Simulation summary

[DFT-HSE06] NpS2(001) slab (P4/nmm), 14.9 Å slab: calculated band-gap energy = 0.00 eV
[DFT-PBEsol] TiPdNiAu, (100) film, about 8 Å thick: calculated band-gap energy = 0.00 eV
[DFT-r2SCAN] Ti2NbGe6, thin film exposing the (001) face, ~14 Å slab cut parallel to {0001} of the hexagonal parent structure, with Zr occupying the outermost Ti sites: calculated band-gap energy = 0.00 eV
[HSE06@PBE] BiTeCl (bismuth tellurochloride) (P6_3mc), freestanding sheet, 2-layer stack: calculated band-gap energy = 1.62 eV [experimental value: bulk BiTeCl (polar hexagonal layered, P63mc): band gap 0.7 eV (optical spectroscopy)]
[DFT-HSE06] Fe3Co2Ni3(110) slab (P4mm), 3.4 Å slab: calculated band-gap energy = 0.00 eV
[DFT-PBEsol] YRu2BP (Cmcm): calculated band-gap energy = 0.00 eV
[DFT-HSE06] Ti2Al (P-62m): calculated band-gap energy = 0.00 eV
[HISS] Ni2Ga2Al, thin film exposing the (11-20) face, around 8 Å in thickness, indices relative to the ordered structure's axes, outermost Al exchanged for Si: calculated band-gap energy = 0.00 eV